Computed values

| Compound | Space group | System | Functional | Result | observed |
|---|---|---|---|---|---|
| TaPd$_{3}$ intermetallic | Pmmn | with the lattice vectors of TaNi$_{3}$ | PBEsol+SOC | average DOS within approximately ±0.2 eV of the Fermi level 0.424 states/eV per atom | - |
| Mo$_{2}$SSe$_{2}$Te | P3m1 | - | rVV10 | enthalpy of formation -0.4 eV/atom | - |
| barium strontium tin selenide (BaSrSn$_{2}$Se$_{4}$) | P2/m | - | r²SCAN | lattice parameter a 7.687 Å; cell length b 4.434 Å; c-axis length 7.687 Å; density ρ 5.230 g/cm3; mean nearest-neighbour (NN) spacing 3.095 Å; lattice angle β of the conventional cell 109.4 ° | - |
| Ag$_{2}$O (argentous oxide) | Fm$\bar{3}$m | - | GGA-PBEsol | volume per atom 15 Å^3/atom | Ag2O (Pn-3m): volume = 17.98 Å³/atom (diffraction) |
| PtAu | P4/nmm | - | r²SCAN | volume per atom 16 Å^3/atom | - |
| Ag$_{2}$PS$_{3}$ (silver hexathiohypodiphosphate) | Imm2 | - | optB88-vdW | enthalpy of formation -0.2 eV/atom | - |
| MgSc$_{2}$GeO$_{6}$ | R3 | - | SevenNet-0+D3(BJ) (machine-learned potential) | lowest optical phonon frequency at Γ (imaginary shown as negative) 195.3 cm^-1 | - |
| BaInAl intermetallic | I4/mmm | - | r²SCAN | density ρ 4.839 g/cm3; mean nearest-neighbour (NN) spacing 3.124 Å; lattice parameter a 4.704 Å; c-axis length 17.31 Å; average nearest-neighbor distance at the 4-coordinate In site 2.943 Å | - |